DFT results

formula  space group  method  result  experiment
Cu$_2$Al$_2$Te$_3$Se  C2, No. 5  HSE06  calculated smallest direct band-gap energy E$_g$,dir 2.06 eV; ρ$_{calc}$ 5.10 g/cc; formation energy ΔE$_{cp}$ relative to the most competing phases 13 meV per atom  -
Ca3V2O8  Cmce  r2SCAN0  calculated smallest direct band-gap energy E$_g$,dir 6.49 eV; ρ$_{calc}$ 3.25 g/cc; formation energy ΔE$_{cp}$ relative to the most competing phases 34 meV per atom  Ca3V2O8 (II, trigonal, R3c): density 3.172 g/cm³; Ca3V2O8 (R3c): optical gap 3.55 eV (powder, UV-vis diffuse reflectance onset)
SrCaGa$_4$O$_8$  P2$_1$, No. 4  HSE06  calculated smallest direct band-gap energy E$_g$,dir 4.72 eV; calculated energy gap including spin-orbit interaction 4.72 eV  -
Tl$_2$CdGeTe$_4$  I$\bar{4}$2m, No. 121  HSE06  calculated smallest direct band-gap energy E$_g$,dir 0.98 eV  -
Sr4AsI5  C2/m  HSE06  calculated smallest direct band-gap energy E$_g$,dir 2.73 eV; ρ$_{calc}$ 4.09 g/cc; formation energy ΔE$_{cp}$ relative to the most competing phases 6 meV per atom  -
ZnInAsTe  R3m, No. 160  HSE06  calculated smallest direct band-gap energy E$_g$,dir 0.94 eV  -
Sr$_2$CaWO$_6$  Pmmn, No. 59  r2SCANh  calculated smallest direct band-gap energy E$_g$,dir 4.17 eV; calculated energy gap including spin-orbit interaction 4.13 eV; ρ$_{calc}$ 5.81 g/cc; formation energy ΔE$_{cp}$ relative to the most competing phases 65 meV per atom  Sr2CaWO6 (double perovskite, P21/c): band gap 3.51 eV (powder, optical gap quoted from earlier work)
Hg$_4$TeS$_3$  I$\bar{4}$2m, No. 121  HSE06  calculated smallest direct band-gap energy E$_g$,dir 0.19 eV  -